Calculated properties

At the HSE06 level, a nanosheet of Hf3ZrSe8 (P2/m, No. 10) (2 layers thick) shows a theoretical E_gap of 1.04 eV.
According to PBEsol, a neutral Al-on-P antisite (Al_P) in AlGa3P4 (P-43m, No. 215) (supercell size: 32 atoms) has a mean radial shift ⟨Δr⟩ of the defect's first neighbours (negative if inward) of 0.113 Å and a maximum atomic displacement in the host lattice of 0.161 Å.
According to r2SCAN+D3(BJ), 4Hb-TaSe2 (P63/mmc) has a volume of 21.9 Å3/atom. As measured, it has a volume of 21.67 Å³/atom (diffraction).
According to PBE, Nb on the vanadium site (Nb_V) in V2AlO4 (I4_1/amd, No. 141) (substituted fraction x = 1/8) has an a-axis lattice constant of 5.878 Å, a unit-cell edge length c of 8.336 Å, a doped-site bond distance d_avg, averaged over the 6 nearest neighbours of 2.145 Å and a change in average atomic volume of 1.421 %.
At the MACE-MPA-0 (machine-learned potential) level, CoZnTe2 (R3m, No. 160) shows a formation enthalpy of -0.13 eV atom⁻¹.
At the PBE level, Li on the Cd site (Li_Cd) in Ni2CdO4 (I4_1/a, No. 88) (substituted fraction x = 1/4) shows a D(E) averaged from about 0.4 eV below to about 0.4 eV above EF of 0.367 states/eV per atom, a spin polarization near the Fermi level of 72.33 %, a net spin magnetisation per cell of 7.006 μB and a largest local spin magnetic moment μ_spin of 0.682 μB.
At the LDA level, a sheet of Pb2SeS (remark: doubtful) shows a valence band maximum below the vacuum level of 6.80 eV.
At the PBEsol level, the Ge3Si(10-11) surface (R-3m, No. 166) (slab thickness 6.8 Å, H-passivated) shows an E_vac − E_CBM of 3.53 eV.